DFT results

formula; symmetry; case; functional; remark; result; experiment
NaOH; Pbcm; Cd substituting for Na, 1 in 8; revPBE; doubtful: it includes the strain energy of another functional's geometry; substitution energy E_sub 2.72 eV; -
(110) rhodium metal surface; -; 8.0 Å film; GGA-PBEsol; -; "mean NN distance 2.564 angstrom; film thickness measured between the outermost atomic centers 6.428 angstrom; minimum interatomic distance 2.541 angstrom"; -
FeCoNi; Imm2; -; GGA-PBE; -; net magnetization 1.58 μB/atom; Fe0.333Co0.333Ni0.333 (alloy, Fm-3m): saturation moment per atom = 1.702 μB (5 K, SQUID magnetometry)
(0001) TaSi surface; P63/mmc; 4.9 Å film; r²SCAN; doubtful: it includes the strain energy of another functional's geometry; specific surface energy 1.46 J/m²; -
Ti3MoSi2C6; C2; -; GGA-PBEsol; -; mean atomic volume 12.0 Å³ per atom; -
Y2Bi2Se3Te3; Cm; -; MACE-MPA-0+D3(BJ) (machine-learned potential); without LO-TO splitting; ω_max(Γ) 202 1/cm; -
(11-20) Zn3S2Se surface; P3m1; 3.9 Å film; PET-OMat-S (machine-learned potential); -; specific surface energy 0.27 J/m²; -
(100) SrAgSF surface; P4/nmm; 8.1 Å film; HSE06@PBE; -; electron affinity (EA) 2.71 eV; -
Sc2In4O9; Cm; -; GGA-PBEsol; -; E_f -2.22 eV atom⁻¹; -
(11-20) SnGeSeTe surface; R3m; 4.2 Å film; GGA-PBE; -; VBM depth below vacuum 4.64 eV; -
InAlO3; Cc; -; SevenNet-0 (machine-learned potential); -; bulk elastic modulus 85 GPa; -
IrNi2Au; Pmmm; -; GGA-PBEsol; -; "density of electronic states g(E) within roughly 0.2 eV on either side of the Fermi level 1.515 states/eV per atom; average Fermi velocity 2.024 10⁵ m/s; spin polarisation in the vicinity of the Fermi level -1.82 %; maximum local spin moment 0.305 Bohr magnetons"; -
(001) KNaSe surface; Pnma; 8.8 Å film; HSE06@PBE; -; VBM depth below vacuum 3.98 eV; -
ZrTiInN; P-6m2; -; SevenNet-0 (machine-learned potential); without LO-TO splitting; ω_max(Γ) 474 1/cm; -
(10-10) 2H-gallium(III) arsenide surface; -; 3.5 Å film; GGA-PBEsol; -; specific surface energy 0.51 J/m²; GaAs (zinc-blende, F-43m): surface energy = 0.86 J/m² ((110) face)
(001) B1 silicon carbide surface; -; 16.2 Å film; r²SCAN; -; work function Φ 4.62 eV; SiC (4H, P63mc): work function = 4.5 eV
(10-10) TaAl surface; R-3m; 6.7 Å film; PET-OMat-S (machine-learned potential); -; specific surface energy 1.72 J/m²; -
Al5InN6; P2/m; neutral aluminum-site vacancy (site 2 of 3), 24-atom cell; DFT-LDA; doubtful; "total magnetic moment per cell 0.110 Bohr magnetons; maximum local spin moment 0.024 Bohr magnetons"; -
alpha-germanium monoselenide; Pnma; -; WC; -; calculated lowest direct band-gap energy E_dir 0.784 eV; smallest direct gap = 1.15 eV (single crystal, room-temperature absorption)
NaTi2O3; P-3m1; F substituting for O (6-fold site), 8.33% F; AM05; -; density of electronic states g(E) within roughly 0.4 eV on either side of the Fermi level 0.390 states/eV per atom; -
NbSSe; P63mc; -; PBE+D3(BJ); -; mean atomic volume 20.0 Å³ per atom; -
InGa2Al3As5P; Cm; -; r²SCAN; -; hole effective mass (harmonic mean over directions) 0.206 m₀; -
(010) cotunnite-type barium hydride surface; -; 4.1 Å film; optB88-vdW; -; VBM depth below vacuum 4.39 eV; -
(10-10) NiAs-type chromium antimonide surface; P63/mmc; 10.4 Å film; GGA-PBE; doubtful: a reported test of magnetic order or of stability may not show what is said of it; spin polarisation in the vicinity of the Fermi level 45.71 %; -
(001) TiGeO4 surface; I41/a; 7.7 Å film; LDA+U; -; electron affinity (EA) 4.81 eV; -
cadmium(II) chloride; R-3m; 2D sheet, 1 layer; HSE06@PBE; -; VBM depth below vacuum 8.93 eV; -
As4Se3S3; -; 2D sheet; PET-OMat-S+D3(BJ) (machine-learned potential); -; E_f -0.03 eV atom⁻¹; -
sodium magnesium fluoride; Cmcm; -; HSE06@PBE; -; calculated electronic band gap 9.09 eV; -
(11-20) YInAl2N4 surface; R3m; 4.7 Å film; GGA-PBEsol; -; "mean NN distance 1.926 angstrom; film thickness measured between the outermost atomic centers 4.324 angstrom; minimum interatomic distance 1.790 angstrom"; -
MgSn; -; film with its surfaces parallel to the (100) planes, about 11 Å thick (on the ordered crystal's own axes), with Cd for the outermost Mg; PBE+SOC; doubtful; density of electronic states g(E) within roughly 0.2 eV on either side of the Fermi level 0.366 states/eV per atom; -
dimolybdenum nitride; R-3m; -; GGA-PBE; -; "unit cell dimension a 2.901 angstrom; unit-cell edge length c 14.94 angstrom; density 9.419 g/cm³; mean NN distance 2.150 angstrom; minimum interatomic distance 2.150 angstrom"; Mo2N (phase not stated): density = 9.46 g/cm³
InGaSe2; R3m; 2D sheet, 3 layers; PBE+D3(BJ); doubtful; VBM depth below vacuum 5.66 eV; -